Simulation summary

Compound; Symmetry; System; Functional; Remark; Result; observed
cesium palladium silver sulfide (CsPd12Ag3S2); P-3, No. 147; -; r2SCAN; -; "volumetric mass density 8.82 g/cm³; cohesive energy 3.76 eV/atom; density of states at the Fermi energy 0.781 per eV per atom"; -
lanthanum yttrium oxide (LaYO3); R-3, No. 148; gap: HSE06, wavelength: 589, thickness: 500; r2SCAN with independent particles and HSE06's gap; -; "spread of the absorption onset energy E_onset between polarisations 0.04 eV; absorption coefficient at 589 nm 0.00 per μm; maximum theoretical power conversion efficiency (PCE) of a solar absorber layer 500 nm thick 0.0 %; IPA optical dielectric constant 3.70; Abbe value 39.7"; -
zinc beryllium selenide (ZnBe3Se4); Pm, No. 6; -; HSE06 with spin-orbit coupling where it matters, averaged at 300 K, over all directions; -; HSE06 mean hole effective mass mh* 0.55 m_e; -
Hf5NbC6; C2/m; -; r2SCAN; -; E_f -1.03 eV/atom; -
LiAl2SbTe2; I-4m2, No. 119; -; r2SCAN+rVV10; -; E_f -0.61 eV/atom; -
Pb2BeSi2O7; P-421m; -; r2SCAN; -; static relative permittivity 16.8; -
sodium tin fluoride (NaSn2F5); P4_2/nbc, No. 133; -; r2SCAN; -; cell volume per atom 17.2 Å³ per atom; volume = 17.40 Å³/atom (diffraction)
Co-Rh-Pd compound Co3Rh2Pd4; Cm, No. 8; (001) slab, slab: large; r2SCAN; -; r2SCAN-calculated oxygen adsorption energy ΔE_O 1.55 eV; -
SbTeSe; C2/m; (40-1) surface; r2SCAN+rVV10; -; electron work function 5.01 eV; -
ruthenium niobium oxide (Ru7Nb9O32); Fmm2, No. 42; (100) slab; r2SCAN; -; surface energy γ 1.20 J/m^2; -
Rb6IrAu5Sb4; P2/m; -; r2SCAN+rVV10; -; net spin moment 0.00 μB/atom; -
palladium telluride (Pd8Te); I4/mmm, No. 139; (301) slab; r2SCAN; on (301), next to Pd; "kinetic barrier to dissociative adsorption of CH4 gas with the r2SCAN meta-GGA 0.67 eV; r2SCAN CH4* dissociation barrier 0.78 eV; CH4 dissociation TS energy (r2SCAN) 0.67 eV; DFT-r2SCAN energy of side-by-side CH4 dissociation products 0.23 eV"; -
silver magnesium gallium selenide (AgMg2GaSe4); Pmn2_1, No. 31; -; HSE06; -; calculated Eg 2.60 eV; -
sodium nickel niobium oxide (Na4Ni5Nb2O12); P2, No. 3; -; r2SCAN+U; -; "maximum local magnetic moment 1.70 Bohr magnetons; magnetization 0.00 T; magnetic energy difference ΔE = E_other − EFM (lowest-energy other order) -14 meV per magnetic atom"; -
potassium cadmium telluride (K12Cd6Te11); Cm, No. 8; -; DD-RSH-CAM with spin-orbit coupling; -; calculated DD-RSH-CAM minimum direct gap minus fundamental gap 0.00 eV; -
IrSi64; R-3m; -; r2SCAN; -; net spin moment 0.00 μB/atom; -
Lu-Y-Co-Al compound LuY9Co8Al6; Pm, No. 6; -; r2SCAN; -; net spin moment 0.01 μB/atom; -
RbSnGeSiP3; I4/m, No. 87; -; r2SCAN+rVV10; -; net spin moment 0.00 μB/atom; -
LiAgZnGeS4; Pc, No. 7; -; HSE06; -; E_f -0.76 eV/atom; -
potassium sodium copper oxide (KNaCu2O4); Pmmn, No. 59; -; r2SCAN+U; -; net spin moment 0.00 μB/atom; -
Re-Ir-Al compound ReIr3Al5; Cmmm, No. 65; -; r2SCAN; -; net spin moment 0.00 μB/atom; -
lanthanum nickel chloride (La2NiCl4); P2_1/m, No. 11; -; r2SCAN+rVV10; -; "volumetric mass density 4.58 g/cm³; energy above the lowest-energy combination of other phases 150 meV/atom; cohesive energy 4.74 eV/atom"; -
Bi4Se3S3; Pmc2_1, No. 26; -; r2SCAN+rVV10; -; calculated Eg 1.37 eV; -
Zr2Sn2SbTe(001) surface; P4/nmm, No. 129; -; r2SCAN; -; electron work function 4.74 eV; -